Calculated properties

Formula; Symmetry; System; Theory; Remark; Largest spin moment on one atom [μB]; lab value
tetragonal Ca2HfVO6; #123; fixed Ca2TiVO6 cell; HSE06 hybrid DFT; doubtful; 0.747; -
TiV2NbO8; Cmmm; -; HSE06 hybrid DFT; -; 1.162; -
Cd2CoGeO5; P21; -; PBE+U; -; 2.720; -
laihunite (Fe3Si2O8); -; -; r2SCAN meta-GGA; -; 4.100; -
rhombohedral MgCuO3; #148; -; AM05; -; 0.363; -
hexagonal Ba3CaV2O9; #194; -; PBE+U; -; 0.000; -
NaCr6Ag2O12; P-3; -; PBE+U; -; 2.840; -
wolframite NiWO4; -; uniaxially strained by +1% along [100]; B3LYP; not the ground state; 1.686; NiWO4 (P2/c): ordered moment 2.25 μB (for Ni, by neutron diffraction, on a single crystal)